Calculated properties

* ordered Hf0.75Zr0.25S0.75Se1.25 [P3m1, no. 156], +1.2% isotropic strain within the (0001) plane: PET-OMAD-S+D3(BJ) (machine-learned potential) volume 22.0 Å³ per atom
* Sn [P63/mmc]: PBEsol volume 34.6 Å³ per atom; vs observed: Sn (I41/amd): volume = 27.06 Å³/atom (298 K, diffraction)
* GeSiO4 [P21/c], +1% uniaxial strain along [001]: PBE volume 8.9 Å³ per atom
* cubic perovskite potassium nickel trifluoride, +0.75% isotropic strain within the (001) plane: MACE-MPA-0 (machine-learned potential) (remark: not the ground state) volume 13.6 Å³ per atom
* GaLuO3 [P63/mmc, no. 194]: PBE volume 12.4 Å³ per atom
* Pd3YGe [P4mm, no. 99]: PBE volume 18.6 Å³ per atom
* V2O5 (vanadium pentoxide) [I4/mmm, no. 139], 5 GPa: PBE+U volume 15.3 Å³ per atom; vs observed: V2O5 (Pmmn) at ambient pressure: volume = 12.80 Å³/atom (292 K, diffraction)
* Cs2LiSbI6 [Fm-3m], at 6 GPa: WC volume 33.3 Å³ per atom
* NiCo3Si8 [C2/m, no. 12], +0.8% isotropic strain within the (100) plane: PBE volume 13.0 Å³ per atom
* Mn5Si3 [P63/mcm]: r2SCAN volume 10.9 Å³ per atom; vs observed: volume = 12.38 Å³/atom (diffraction)
* ZnSiO3 [R3c]: rigid-ion Morse (force field) volume 8.9 Å³ per atom; vs observed: ZnSiO3 (C2/c): volume = 11.05 Å³/atom (diffraction)
* SnIn2CoAu4 [Pmm2, no. 25]: r2SCAN volume 19.7 Å³ per atom
* Ni9PtFe2 [P4/mmm, no. 123]: PBEsol volume 11.0 Å³ per atom
* AlBNP [P-6m2, no. 187]: PBE+D3(BJ) volume 14.0 Å³ per atom
* InAlPBi [R3m, no. 160], -4.5% isotropic strain within the (0001) plane: LDA volume 25.9 Å³ per atom
* ZrN (zirconium nitride) [P63/mmc, no. 194]: SevenNet-l3i5 (machine-learned potential) volume 12.3 Å³ per atom; vs observed: ZrN (Fm-3m): volume = 11.99 Å³/atom (diffraction)
* ordered In0.25Ga0.75Te [P3m1, no. 156], uniaxial strain ε = +0.5% along [1-100]: PBE+D3(BJ) volume 31.1 Å³ per atom
* lanthanum dititanate pyrochlore, uniaxial strain ε = +0.5% along [110]: LDA volume 12.5 Å³ per atom; vs observed: unstrained La2Ti2O7 (P21): volume = 12.65 Å³/atom (diffraction)
* WMo3Se3S3Te2 [Pm], +1.5% biaxial strain in the (001) plane: PBE+D3(BJ) volume 20.4 Å³ per atom
* GaB2N2Sb [Cm]: PBEsol volume 14.9 Å³ per atom
* B3 zinc oxide: r²SCAN+D3(BJ) volume 11.6 Å³ per atom; vs observed: ZnO (P63mc): volume = 11.90 Å³/atom (293 K, diffraction)
* Sr2CuWO6 [I4/m]: LAK volume 12.8 Å³ per atom; vs observed: volume = 12.32 Å³/atom (diffraction)
* ordered Ga0.75Al0.25P0.25As0.75 [Cm, no. 8]: SevenNet-l3i5+D3(BJ) (machine-learned potential) volume 22.1 Å³ per atom
* TaNi3 [Pmmn], -2.4% uniaxial strain along [010]: PET-OMat-S (machine-learned potential) volume 12.1 Å³ per atom; vs observed: unstrained TaNi3 (Pmmn): volume = 12.22 Å³/atom (diffraction)